DFT results

We ran r2SCAN+D3(BJ) on 2H-WS2 (P6_3/mmc) and found that its cell parameter a is 3.169 Å, its cell parameter along the c axis is 12.39 Å, its ρ is 7.640 g/cc, its ⟨dNN⟩ is 2.405 Å, its shortest W–neighbor distance in the first coordination shell is 2.405 Å and its longest W bond length in the first coordination shell is 2.405 Å. In experiments on it, a = 3.15, c = 12.3 Å (C7) and the density is 7.6 g/cm³ (hexagonal, 298 K).

When cubic BN (+1% equibiaxial strain in (111)) is calculated with DFT (r2SCAN), the cell parameter a is 3.635 Å, the ρ is 3.431 g/cc, the ⟨dNN⟩ is 1.562 Å, the shortest N–neighbor distance in the first coordination shell is 1.562 Å, the longest N bond length in the first coordination shell is 1.578 Å and the out-of-plane strain ε⊥ for the (111) orientation is -0.159 %. In the lab, unstrained BN (cubic, F-43m) shows a density of 3.5 g/cm³ (298 K). In the lab, unstrained BN (zincblende, F-43m) shows a = 3.616 Å (X-ray powder diffraction).

We ran hybrid DFT (HSE06) on monoclinic Cu2Al2SeS3 (C2) and found that its cell parameter a is 11.88 Å, its b lattice parameter is 5.406 Å, its cell parameter along the c axis is 5.420 Å, its ρ is 3.804 g/cc, its ⟨dNN⟩ is 2.296 Å and its angle β between the conventional lattice vectors a and c is 116.7 degrees.

We ran DFT (r2SCAN) on monoclinic Rb2I2BrCl (Cm) and found that its cell parameter a is 23.30 Å, its b lattice parameter is 4.759 Å, its cell parameter along the c axis is 4.738 Å, its ρ is 3.415 g/cc, its ⟨dNN⟩ is 3.085 Å and its angle β between the conventional lattice vectors a and c is 90.98 degrees.

We ran DFT (r2SCAN) on tetragonal MgIr2Ga (P4/mmm) and found that its cell parameter a is 4.286 Å, its cell parameter along the c axis is 3.059 Å, its ρ is 14.14 g/cc, its ⟨dNN⟩ is 2.633 Å, its shortest Mg–neighbor distance in the first coordination shell is 2.633 Å and its longest Mg bond length in the first coordination shell is 2.633 Å.

We ran DFT (r2SCAN) on tetragonal SrAgSi3 (I4mm) (+2.4% equibiaxial strain in (110)) and found that its cell parameter a is 4.396 Å, its cell parameter along the c axis is 10.49 Å, its ρ is 4.586 g/cc, its ⟨dNN⟩ is 2.698 Å, its shortest Ag–neighbor distance in the first coordination shell is 2.597 Å and its longest Ag bond length in the first coordination shell is 2.610 Å.

When tetragonal LaCo2Ge2 (I4/mmm) is calculated with DFT (r2SCAN), the cell parameter a is 4.024 Å, the cell parameter along the c axis is 10.50 Å, the ρ is 7.853 g/cc, the ⟨dNN⟩ is 2.506 Å and the average bond length from Ge to its 4 closest atoms is 2.335 Å. Measurements on it find a = 4.11, c = 10.26 Å (powder X-ray diffraction).

We ran DFT (r2SCAN) on rhombohedral BaPdZn2 (R-3m) and found that its cell parameter a is 4.420 Å, its cell parameter along the c axis is 17.11 Å, its ρ is 6.447 g/cc and its ⟨dNN⟩ is 2.767 Å.

We ran DFT (r2SCAN) on trigonal GeSi3 (P3m1) (+2.4% equibiaxial strain in (0001)) and found that its cell parameter a is 3.959 Å, its cell parameter along the c axis is 6.353 Å, its ρ is 3.022 g/cc, its ⟨dNN⟩ is 2.394 Å, its shortest Ge–neighbor distance in the first coordination shell is 2.423 Å and its longest Ge bond length in the first coordination shell is 2.423 Å.

When HfTaNb2N4 (P4mm) is calculated with DFT (r2SCAN), the cell parameter a is 3.102 Å, the cell parameter along the c axis is 9.090 Å, the ρ is 11.42 g/cc and the ⟨dNN⟩ is 2.207 Å.

When HfTeSe2S2 (P-1) is calculated with r2SCAN+D3(BJ), the cell parameter a is 7.123 Å, the b lattice parameter is 7.180 Å, the cell parameter along the c axis is 7.519 Å, the ρ is 5.799 g/cc and the ⟨dNN⟩ is 2.615 Å.

We ran DFT (r2SCAN) on orthorhombic In6PSb5 (Pmm2) and found that its cell parameter a is 4.557 Å, its b lattice parameter is 13.72 Å, its cell parameter along the c axis is 6.430 Å, its ρ is 5.487 g/cc and its ⟨dNN⟩ is 2.747 Å.

When 1T-NbTe2 (P-3m1) (-0.5% uniaxial strain along [1-100]) is calculated with r2SCAN+D3(BJ), the cell parameter a is 3.675 Å, the cell parameter along the c axis is 6.862 Å, the ρ is 7.179 g/cc, the ⟨dNN⟩ is 2.793 Å, the shortest Nb–neighbor distance in the first coordination shell is 2.793 Å and the longest Nb bond length in the first coordination shell is 2.796 Å. As measured, NbTe2 (P-3m1) has a = 3.66 Å (nanostructure). As measured, unstrained NbTe2 (hexagonal) has a density of 7.62 g/cm³.

We ran r2SCAN+D3(BJ) on monoclinic Sn2PtS4Se2 (C2/m) and found that its cell parameter a is 13.06 Å, its b lattice parameter is 3.684 Å, its cell parameter along the c axis is 8.853 Å, its ρ is 5.815 g/cc, its ⟨dNN⟩ is 2.483 Å and its angle β between the conventional lattice vectors a and c is 105.4 degrees.

When tetragonal PtNi3Ge2 (P4mm) is calculated with DFT (r2SCAN), the cell parameter a is 3.574 Å, the cell parameter along the c axis is 6.077 Å, the ρ is 11.05 g/cc and the ⟨dNN⟩ is 2.350 Å.

We ran hybrid DFT (HSE06) on rhombohedral MgTiN2 (R-3m) and found that its cell parameter a is 2.998 Å, its cell parameter along the c axis is 14.90 Å, its ρ is 4.304 g/cc, its ⟨dNN⟩ is 2.100 Å, its shortest N–neighbor distance in the first coordination shell is 2.068 Å and its longest N bond length in the first coordination shell is 2.195 Å.